Calculated properties

Calculations on AlN (space group Fm-3m) with GGA-PBE (remark: without LO-TO splitting) yield a highest optical phonon frequency at Γ of 436 cm-1. When AlN (F-43m) is measured, the highest zone-centre phonon is 646 cm⁻¹ (film, infrared spectroscopic ellipsometry).
With GGA-PBE, we obtain for triclinic Na3LiFe4Se8 (space group P1) a ρ of 3.707 g/cm^3, a mean nearest-neighbour distance of 2.464 Å, a lattice parameter a of 6.734 Å, a unit cell dimension b of 7.000 Å, a unit cell dimension c of 8.849 Å and an average distance from the Se site to the atoms in its nearest-neighbour shell of 2.428 Å.
Calculations on cubic Pd2AgAu (space group Fm-3m) with GGA-PBE yield a modulus of rigidity (Hill average) of 26.66 GPa, an E_Hill of 75.14 GPa, a stiffness matrix element C11 of 139.1 GPa, a stiffness matrix element C12 of 137.7 GPa, a stiffness matrix element C44 of 85.54 GPa and a νH of 0.409.
With GGA-PBEsol, we obtain for ilmenite magnesium titanate a static dielectric constant κ of 18.8. Experimentally, MgTiO3 (R-3) has a static permittivity of 16.